Q: What does r²SCAN give for the Ta-Ti-Mn compound TaTiMn (space group No. 74)?
A: The theoretical VBM–CBM gap is 0.00 eV.

Q: What does PBEsol give for the strontium copper oxide SrCu2O2 (space group No. 141) ((100) biaxial strain, ε = +2%)?
A: The theoretical VBM–CBM gap is 1.72 eV.
When unstrained SrCu2O2 (I41/amd) is measured, the band gap is 3.3 eV.

Q: What does HSE06 give for SrAsH (space group No. 160) ((0001) biaxial strain, ε = +1.5%)?
A: The theoretical VBM–CBM gap is 1.41 eV.

Q: What does GLLB-SC give for InScY2Na4S8 (space group No. 12)?
A: The theoretical VBM–CBM gap is 2.71 eV.